Calculated properties

* CoCuHfSi2 (#119): r2SCAN+rVV10 density of states within about 0.2 eV of the Fermi level 0.633 states/eV per atom
* TaZrC2 (Pmmn), on the lattice of TaNbC2: HSE06 density of states within about 0.2 eV of the Fermi level 0.210 states/eV per atom
* InPbTe (#166): rVV10 density of states within about 0.2 eV of the Fermi level 0.244 states/eV per atom, shear modulus (Hill average) 7.84 GPa, Young's modulus (Hill average) 21.20 GPa, elastic constant C11 32.86 GPa, elastic constant C12 17.36 GPa, elastic constant C13 19.31 GPa
* PdPtTi6 (#200), +0.75% biaxial strain in the (110) plane: PBEsol density of states within about 0.2 eV of the Fermi level 1.279 states/eV per atom, energy relative to the unstrained cell 1.162 meV/atom, mean in-plane stress, positive in tension 1.584 GPa
* TiZr2 (P6/mmm): PBEsol density of states within about 0.2 eV of the Fermi level 1.079 states/eV per atom, mean Fermi velocity 2.849 10⁵ m/s
* Cu2PdSr (#166): LDA+SOC (remark: doubtful) density of states within about 0.2 eV of the Fermi level 0.384 states/eV per atom
* Zr4SeS (P-6m2): PBEsol+SOC (remark: doubtful: the average over energy may be far from the value at the Fermi level itself, and can even change the other way) density of states within about 0.2 eV of the Fermi level 0.539 states/eV per atom
* Al3CuSc2 (#8), on the lattice of Y2CuAl3: HSE06 density of states within about 0.2 eV of the Fermi level 0.574 states/eV per atom
* NbTaV3 (#8), at 3 GPa: HSE12s density of states within about 0.2 eV of the Fermi level 0.981 states/eV per atom
* LaAgIn2 (R3m), on the lattice of SrAgIn2: WC density of states within about 0.2 eV of the Fermi level 0.701 states/eV per atom, mean Fermi velocity 3.491 10⁵ m/s
* AsCuFSr (#129), +3.38% shear strain between [100] and [001]: HSE06 density of states within about 0.2 eV of the Fermi level 0.298 states/eV per atom, energy relative to the unstrained cell 2.569 meV/atom, shear stress 1.332 GPa
* Ga6NdPd (#123): HSE06 density of states within about 0.2 eV of the Fermi level 0.502 states/eV per atom, spin polarisation near the Fermi level 48.57 %, largest spin moment on one atom 3.499 μB
* Ti2Ni2Cu2InAl (P-4m2), on the lattice of Ti2Pt2Cu2InAl: HSE06 density of states within about 0.2 eV of the Fermi level 0.391 states/eV per atom
* CaInN (P4/nmm): r2SCAN+D3(BJ) density of states within about 0.2 eV of the Fermi level 0.118 states/eV per atom
* AgBaGaZn2 (#44), at 3 GPa: vdW-DF2 density of states within about 0.2 eV of the Fermi level 0.547 states/eV per atom
* GeIrMgRu (#216): LDA density of states within about 0.2 eV of the Fermi level 0.400 states/eV per atom, mean Fermi velocity 6.442 10⁵ m/s
* CS2Sc4 (#65), on the lattice of Y4CS2: HSE06 density of states within about 0.2 eV of the Fermi level 0.614 states/eV per atom
* InNi3 (#139): r2SCAN density of states within about 0.2 eV of the Fermi level 1.384 states/eV per atom, mean Fermi velocity 1.859 10⁵ m/s, Drude plasma energy (mean over directions) 4.300 eV, Drude plasma energy (in the basal plane) 3.868 eV, Drude plasma energy (along c) 5.053 eV, resistivity times mean free path, ρλ (mean over directions) 9.564 10⁻¹⁶ Ω m²
* BaGa3In (#107): WC density of states within about 0.2 eV of the Fermi level 0.329 states/eV per atom
* InSi5 (#123): PBEsol density of states within about 0.2 eV of the Fermi level 0.439 states/eV per atom, Drude plasma energy (mean over directions) 11.75 eV, Drude plasma energy (in the basal plane) 12.20 eV, Drude plasma energy (along c) 10.77 eV, resistivity times mean free path, ρλ (mean over directions) 5.253 10⁻¹⁶ Ω m², resistivity times mean free path, ρλ (in the basal plane) 4.873 10⁻¹⁶ Ω m²
* C2GaNb4Zn (#187): PBEsol density of states within about 0.2 eV of the Fermi level 0.392 states/eV per atom, shear modulus (Hill average) 108.8 GPa, Young's modulus (Hill average) 271.6 GPa, elastic constant C11 337.1 GPa, elastic constant C12 103.0 GPa, elastic constant C13 118.9 GPa
* ordered Zn2NBr0.5I0.5 (#166): r2SCAN density of states within about 0.2 eV of the Fermi level 0.085 states/eV per atom
* SnPbGe3Si3 (Pm), -1% biaxial strain in the (001) plane: r2SCAN density of states within about 0.2 eV of the Fermi level 0.042 states/eV per atom, energy relative to the unstrained cell 2.327 meV/atom, mean in-plane stress, positive in tension -1.476 GPa
* BiO6PbPt (#149): HSE03 density of states within about 0.2 eV of the Fermi level 0.290 states/eV per atom, shear modulus (Hill average) 52.44 GPa, Young's modulus (Hill average) 135.4 GPa, elastic constant C11 232.7 GPa, elastic constant C12 113.0 GPa, elastic constant C13 71.05 GPa
* ordered Cs0.5K0.5InPb (#99), +2.25% shear strain between [100] and [001]: SOGGA (remark: doubtful) density of states within about 0.2 eV of the Fermi level 0.163 states/eV per atom
* Ge2PbSi2 (#160), on the lattice of SnGe2Si2: r2SCAN+rVV10 density of states within about 0.2 eV of the Fermi level 0.054 states/eV per atom
* niobium monoxide (#221), at 7.5 GPa: BEEF-vdW density of states within about 0.2 eV of the Fermi level 0.381 states/eV per atom
* NbSi6TiW (#3): HSE06 density of states within about 0.2 eV of the Fermi level 0.270 states/eV per atom
* YScGa2N4 (P4/mmm), on the lattice of YScIn2N4: rVV10 density of states within about 0.2 eV of the Fermi level 0.169 states/eV per atom
* C2FeN2S2 (#12), +1.5% uniaxial strain along [100]: LDA (remark: not the ground state) density of states within about 0.2 eV of the Fermi level 0.641 states/eV per atom, spin polarisation near the Fermi level -82.12 %, largest spin moment on one atom 3.355 μB [observed: unstrained C2FeN2S2 (C2/m): ordered moment 4.95 μB (for Fe, 10 K, neutron powder diffraction)]
* ordered Mg2PtSn0.5Ge0.5 (#187): HSE12 density of states within about 0.2 eV of the Fermi level 0.139 states/eV per atom
* ordered TaW0.5Mo1.5 (#38): rVV10 density of states within about 0.2 eV of the Fermi level 0.506 states/eV per atom